Simulation summary

formula, symmetry, system, method, remark, result, measured
Mg2MnS3, No. 119, -, PBE, -, maximum spin magnetic moment on a single atom 4.497 Bohr magnetons, -
Cr2K2O7Pb2, No. 147, -, PBE+U, -, maximum spin magnetic moment on a single atom 1.940 Bohr magnetons, -
Co2Cs2O4Zn, No. 15, -, r2SCAN, -, maximum spin magnetic moment on a single atom 2.530 Bohr magnetons, -
AgCr2CuSe4, No. 8, +1% biaxial strain in the (001) plane, PBE, -, maximum spin magnetic moment on a single atom 2.738 Bohr magnetons, -
MnPS3, No. 12, "+2% biaxial strain in the (001) plane, other dimensions held", LDA, -, maximum spin magnetic moment on a single atom 3.903 Bohr magnetons; strain energy 5.958 meV atom⁻¹; average in-plane stress (σxx + σyy)/2 (tensile > 0) 2.833 GPa, "unstrained MnPS3 (C2/m): ordered moment 4.43 μB (for Mn, by neutron diffraction)"
crednerite CuMnO2, -, -1.5% uniaxial strain along [010], PBE, -, maximum spin magnetic moment on a single atom 3.619 Bohr magnetons, "CuMnO2 (C2/m): ordered moment 3.03 μB (for Mn, roughly, at 4 K, by neutron diffraction, on a powder)"
AsCoLaO, No. 129, at 4 GPa, HSE06, -, maximum spin magnetic moment on a single atom 0.818 Bohr magnetons, -
NiPS3, -, sheet, HSEsol, not the ground state, maximum spin magnetic moment on a single atom 1.484 Bohr magnetons, -
B2NiV, No. 62, -, PBE, -, maximum spin magnetic moment on a single atom 0.000 Bohr magnetons, -
ClCrO, No. 13, -, rev-vdW-DF2, -, maximum spin magnetic moment on a single atom 2.697 Bohr magnetons, -
CoNbPtSi3, No. 26, -, PBE, -, maximum spin magnetic moment on a single atom 0.000 Bohr magnetons, -
NbO6RuSr2, No. 127, -, HSEsol, -, maximum spin magnetic moment on a single atom 0.862 Bohr magnetons, -